First-principles data

We ran r2SCANh on CdI2-type GeI2 [P-3m1] and found that its computed band gap is 2.73 eV. As measured, it has a band gap of 2.59 eV (optical measurement).
When hexagonal titanium indium carbide Ti$_2$InC [P6$_3$/mmc] is calculated with MS2, the C$_{33}$ is 269 GPa, the C$_{44}$ is 95.0 GPa and the C$_{66}$ is 119 GPa.
When rocksalt vanadium mononitride is calculated with HSE06, the aggregate shear modulus is 197 GPa, the effective isotropic Young modulus Y is 474 GPa, the orientation-averaged Poisson's ratio is 0.205, the C$_{11}$ is 645 GPa, the C$_{12}$ is 79.9 GPa and the C$_{13}$ is 79.9 GPa. Experimentally, it has a shear modulus of 159 GPa (isotropic average) and a Young's modulus of 357 GPa (NaCl type). Experimentally, VN (Fm-3m) has a Poisson's ratio of 0.256 (film, VRH average of measured elastic constants), a C11 of 533 GPa (film, line-focus acoustic microscopy) and a C12 of 135 GPa (film, line-focus acoustic microscopy).
We ran r2SCAN with independent particles and r2SCAN's gap on perovskite potassium tantalum oxide (single point on the r2SCAN geometry) and found that its optical permittivity ε$_{opt}$ is 4.90. Experimentally, it has an electronic permittivity of 4.3 (single crystal, infrared reflectivity).